How well do first-principles methods describe C18H14N2O2S2 (P21/c)?

Band gap: calculated: r2SCAN+D3(BJ) 2.13 eV; LDA 1.97 eV; DD-r2SCANH 3.55 eV; HSE06 2.67 eV; r2SCAN+rVV10 2.11 eV; optB88-vdW 1.96 eV; rVV10 1.89 eV; r2SCAN 2.13 eV; HSE06+D3(BJ) 2.70 eV; HLE17 2.09 eV | measured: 2.46 eV (optical gap, diffuse reflectance)
Volume: calculated: SevenNet-0+D3(BJ) (machine-learned potential) 9.354 Å³/atom; rVV10 9.761 Å³/atom; r2SCAN+D3(BJ) 9.735 Å³/atom; r2SCAN+rVV10 9.63 Å³/atom | measured: 10.31 Å³/atom (296 K, diffraction)